DFT results

DFT-PBEsol gives rock salt thallium iodide a Poisson's ratio (Voigt–Reuss–Hill average) of 0.322, a polycrystalline longitudinal sound velocity of 2.039 km/s, a polycrystalline shear wave velocity of 1.046 km/s and a Debye temperature (elastic) of 101.4 K. Measurements on TlI (Cmcm) find a Debye temperature of 103 K (polycrystal, calorimetric, specific heat at 1.7-20 K).
DFT-PBEsol gives cubic SnPd₃ [Pm3̄m] (lattice parameters set to CoPd₃ values) a Poisson's ratio (Voigt–Reuss–Hill average) of 0.351, a polycrystalline longitudinal sound velocity of 6.170 km/s, a polycrystalline shear wave velocity of 2.955 km/s and a Debye temperature (elastic) of 413.4 K.
DFT (LDA) gives cubic Li₂O (lithium oxide) [Fm3̄m] a Poisson's ratio (Voigt–Reuss–Hill average) of 0.170, a polycrystalline longitudinal sound velocity of 9.582 km/s, a polycrystalline shear wave velocity of 6.041 km/s and a Debye temperature (elastic) of 1008 K.
DFT-PBEsol gives cubic Sc₃GaN [Pm3̄m] a Poisson's ratio (Voigt–Reuss–Hill average) of 0.190, a polycrystalline longitudinal sound velocity of 7.423 km/s, a polycrystalline shear wave velocity of 4.590 km/s and a Debye temperature (elastic) of 593.9 K.
DFT (LDA) gives antiperovskite Cr3GaN [Pm-3m] a Poisson's ratio (Voigt–Reuss–Hill average) of 0.299, a polycrystalline longitudinal sound velocity of 7.805 km/s, a polycrystalline shear wave velocity of 4.177 km/s and a Debye temperature (elastic) of 633.9 K.
rVV10 predicts that alpha-tin [Fd3̄m] has a Poisson's ratio (Voigt–Reuss–Hill average) of 0.278, an empirical Vickers hardness estimate of 2.777 GPa, a polycrystalline longitudinal sound velocity of 3.370 km/s, a polycrystalline shear wave velocity of 1.868 km/s and a Debye temperature (elastic) of 185.3 K. As measured, it has a Debye temperature of 210 K (gray, calorimetric, low-temperature limit). As measured, Sn (I41/amd) has a Vickers hardness of 5 kgf/mm², a longitudinal speed of sound of 3300 m/s, or 3.3 km/s (293 K) and a transverse speed of sound of 1594 m/s (293 K). As measured, Sn (beta (white tin), I41/amd) has a Poisson's ratio of 0.33.
vdW-DF-cx predicts that δ-niobium nitride has a Poisson's ratio (Voigt–Reuss–Hill average) of 0.319, a polycrystalline longitudinal sound velocity of 7.749 km/s, a polycrystalline shear wave velocity of 3.994 km/s and a Debye temperature (elastic) of 604.7 K. As measured, it has a Poisson's ratio of 0.26 (sound velocity) and a Debye temperature of 363 K (calorimetric, heat capacity). As measured, NbN (hexagonal epsilon-NbN, P63/mmc) has a longitudinal speed of sound of 8.77 km/s (ceramic, 300 K, ultrasonic interferometry) and a transverse speed of sound of 4.91 km/s (ceramic, 300 K, ultrasonic interferometry).
AM05 gives rock-salt InN [Fm-3m] (on the lattice of ZrN) a Poisson's ratio (Voigt–Reuss–Hill average) of 0.279, a polycrystalline longitudinal sound velocity of 6.654 km/s, a polycrystalline shear wave velocity of 3.682 km/s and a Debye temperature (elastic) of 536.9 K. In the lab, unstrained InN (wurtzite, P63mc) shows a Debye temperature of 660 K (calorimetric, calorimetry).
DFT-r2SCAN gives zinc blende aluminum antimonide a Poisson's ratio (Voigt–Reuss–Hill average) of 0.257, an empirical Vickers hardness estimate of 4.930 GPa, a polycrystalline longitudinal sound velocity of 4.871 km/s, a polycrystalline shear wave velocity of 2.787 km/s and a Debye temperature (elastic) of 298.8 K. Experiment gives AlSb (F-43m) a Poisson's ratio of 0.26 (polycrystal, 298 K), a Knoop hardness of 413 kgf/mm² (zincblende, 300 K), a longitudinal speed of sound of 4.85 km/s (298 K), a transverse speed of sound of 2.84 km/s and a Debye temperature of 292 K.
DFT-r2SCAN gives B1 rubidium fluoride a Poisson's ratio (Voigt–Reuss–Hill average) of 0.298, a polycrystalline longitudinal sound velocity of 3.557 km/s, a polycrystalline shear wave velocity of 1.909 km/s and a Debye temperature (elastic) of 225.2 K. In experiments on it, the Poisson's ratio is 0.299 (NaCl structure, polycrystal, 298 K, Voigt-Reuss-Hill average of single-crystal constants, from single-crystal elastic constants), the longitudinal speed of sound is 3.42 km/s (rock salt, polycrystal), the transverse speed of sound is 1.82 km/s (rock salt, polycrystal) and the Debye temperature is 215.1 K (rock salt, single crystal, 295 K, from elastic constants, Hill average of room-temperature elastic constants, ultrasonic pulse).
DFT-PBE gives Ag [Fm-3m] a Poisson's ratio (Voigt–Reuss–Hill average) of 0.361, a polycrystalline longitudinal sound velocity of 3.572 km/s, a polycrystalline shear wave velocity of 1.664 km/s and a Debye temperature (elastic) of 213.6 K. Experimentally, it has a Poisson's ratio of 0.364 (293 K), a longitudinal speed of sound of 3.6 km/s (approximate), a transverse speed of sound of 1.61 km/s (isotropic) and a Debye temperature of 216 K (from elastic constants, from measured elastic constants).
DFT-PBEsol predicts that B2 CoAl [Pm-3m] (remark: doubtful) has a Poisson's ratio (Voigt–Reuss–Hill average) of 0.246 and a polycrystalline longitudinal sound velocity of 7.457 km/s.
DFT-PBEsol gives ZrPtSi [F-43m] a Poisson's ratio (Voigt–Reuss–Hill average) of 0.326, a polycrystalline longitudinal sound velocity of 5.356 km/s, a polycrystalline shear wave velocity of 2.724 km/s and a Debye temperature (elastic) of 342.2 K.
DFT-PBEsol gives W3Al [Pm-3n] (on the lattice of V3Al) a Poisson's ratio (Voigt–Reuss–Hill average) of 0.290, a polycrystalline longitudinal sound velocity of 6.334 km/s, a polycrystalline shear wave velocity of 3.445 km/s and a Debye temperature (elastic) of 481.6 K.
DFT-PBE gives sulvanite copper niobium sulfide [P4̄3m] a Poisson's ratio (Voigt–Reuss–Hill average) of 0.232, a polycrystalline longitudinal sound velocity of 4.305 km/s, a polycrystalline shear wave velocity of 2.543 km/s and a Debye temperature (elastic) of 302.6 K.
DFT (LDA) gives cubic Mn₃RhN [Pm3̄m] a Poisson's ratio (Voigt–Reuss–Hill average) of 0.262, a polycrystalline longitudinal sound velocity of 7.988 km/s, a polycrystalline shear wave velocity of 4.539 km/s and a Debye temperature (elastic) of 697.7 K.
DFT (LDA) predicts that zinc blende magnesium sulfide has a Poisson's ratio (Voigt–Reuss–Hill average) of 0.363, a polycrystalline longitudinal sound velocity of 6.393 km/s, a polycrystalline shear wave velocity of 2.964 km/s and a Debye temperature (elastic) of 355.0 K.
DFT-PBE gives cubic HfAl₂ [Fd3̄m] a Poisson's ratio (Voigt–Reuss–Hill average) of 0.189, a polycrystalline longitudinal sound velocity of 5.732 km/s, a polycrystalline shear wave velocity of 3.549 km/s and a Debye temperature (elastic) of 450.0 K.
revPBE predicts that cubic ZrPdSn [F4̄3m] has a Poisson's ratio (Voigt–Reuss–Hill average) of 0.294, a polycrystalline longitudinal sound velocity of 4.837 km/s, a polycrystalline shear wave velocity of 2.612 km/s and a Debye temperature (elastic) of 309.5 K.
rSCAN gives NaCl-type barium selenide a Poisson's ratio (Voigt–Reuss–Hill average) of 0.250, a polycrystalline longitudinal sound velocity of 3.779 km/s, a polycrystalline shear wave velocity of 2.183 km/s and a Debye temperature (elastic) of 216.7 K.
PBE+D3(BJ) predicts that zinc blende gallium phosphide [F4̄3m] has a Poisson's ratio (Voigt–Reuss–Hill average) of 0.237, an empirical Vickers hardness estimate of 7.990 GPa, a polycrystalline longitudinal sound velocity of 6.091 km/s, a polycrystalline shear wave velocity of 3.574 km/s and a Debye temperature (elastic) of 433.2 K. Measurements on it find a Poisson's ratio of 0.31 (single crystal), a Knoop hardness of 945 kgf/mm² (300 K), a longitudinal speed of sound of 6.3 km/s, a transverse speed of sound of 3.75 km/s and a Debye temperature of 445 K (cubic, 300 K).
DFT-PBEsol gives cubic BaPbNb₂O₆ [Fm3̄m] a Poisson's ratio (Voigt–Reuss–Hill average) of 0.345, a polycrystalline longitudinal sound velocity of 6.000 km/s, a polycrystalline shear wave velocity of 2.920 km/s and a Debye temperature (elastic) of 411.5 K.
DFT-PBEsol predicts that fluorite-type barium chloride has a Poisson's ratio (Voigt–Reuss–Hill average) of 0.327, a polycrystalline longitudinal sound velocity of 3.736 km/s, a polycrystalline shear wave velocity of 1.893 km/s and a Debye temperature (elastic) of 200.2 K.
DFT-PBEsol gives cubic Cd₃ZnTe₄ [P4̄3m] a Poisson's ratio (Voigt–Reuss–Hill average) of 0.339, a polycrystalline longitudinal sound velocity of 3.356 km/s, a polycrystalline shear wave velocity of 1.655 km/s and a Debye temperature (elastic) of 173.1 K.
DFT-PBEsol predicts that cubic strontium hafnate [Pm3̄m] has a Poisson's ratio (Voigt–Reuss–Hill average) of 0.250, a polycrystalline longitudinal sound velocity of 6.420 km/s, a polycrystalline shear wave velocity of 3.707 km/s and a Debye temperature (elastic) of 511.9 K. Experiment gives SrHfO3 (orthorhombic perovskite, Pnma) a longitudinal speed of sound of 6118 m/s (ceramic, 298 K, 91% dense, ultrasonic pulse-echo), a transverse speed of sound of 3531 m/s (ceramic, 298 K, 91% dense, ultrasonic pulse-echo) and a Debye temperature of 490 K (ceramic, from elastic constants, 91% dense, ultrasonic pulse-echo).
DFT-PBEsol gives MgAg2 [Fd-3m] a Poisson's ratio (Voigt–Reuss–Hill average) of 0.342, a polycrystalline longitudinal sound velocity of 4.192 km/s, a polycrystalline shear wave velocity of 2.053 km/s and a Debye temperature (elastic) of 258.3 K.
DFT-PBEsol predicts that tetragonal CdF₂ (cadmium fluoride) [P4₂/mnm] (remark: doubtful) has a Poisson's ratio (Voigt–Reuss–Hill average) of 0.400. As measured, CdF2 (fluorite, Fm-3m) has a Poisson's ratio of 0.358 (295 K, Hill average of single-crystal constants, ultrasonic pulse).
DFT-PBEsol predicts that cubic TiGe [F4̄3m] (lattice parameters set to PbGe values) has a Poisson's ratio (Voigt–Reuss–Hill average) of 0.291, a polycrystalline longitudinal sound velocity of 2.816 km/s, a polycrystalline shear wave velocity of 1.529 km/s and a Debye temperature (elastic) of 159.9 K.
rev-vdW-DF2 gives cubic diamond (carbon) a Poisson's ratio (Voigt–Reuss–Hill average) of 0.074, an empirical Vickers hardness estimate of 78.05 GPa, a polycrystalline longitudinal sound velocity of 17.89 km/s, a polycrystalline shear wave velocity of 12.13 km/s and a Debye temperature (elastic) of 2208 K. Experimentally, C (Fd-3m) has a Poisson's ratio of 0.068 (diamond, isotropic-solid value), a hardness of 8000 kgf/mm² (diamond), a longitudinal speed of sound of 18 km/s (diamond, 293 K), a transverse speed of sound of 12.304 km/s (cubic, 0 K) and a Debye temperature of 2240 K (diamond, 0 K).
DFT-r2SCAN predicts that cubic LaB₆ (lanthanum hexaboride) [Pm3̄m] (lattice parameters set to YB₆ values) has a Poisson's ratio (Voigt–Reuss–Hill average) of 0.209, a polycrystalline longitudinal sound velocity of 9.184 km/s, a polycrystalline shear wave velocity of 5.569 km/s and a Debye temperature (elastic) of 856.9 K. In experiments on unstrained LaB6 (Pm-3m), the Poisson's ratio is 0.2 and the Debye temperature is 468 K (from resistivity below 300 K, all phonon modes considered).
r²SCAN+D3(BJ) gives rock-salt SrS [Fm-3m] a Poisson's ratio (Voigt–Reuss–Hill average) of 0.227, a polycrystalline longitudinal sound velocity of 5.305 km/s, a polycrystalline shear wave velocity of 3.152 km/s and a Debye temperature (elastic) of 345.5 K.
DFT-r2SCAN predicts that cubic RbBiO₃ [Pm3̄m] has a Poisson's ratio (Voigt–Reuss–Hill average) of 0.192, a polycrystalline longitudinal sound velocity of 5.358 km/s, a polycrystalline shear wave velocity of 3.308 km/s and a Debye temperature (elastic) of 435.3 K.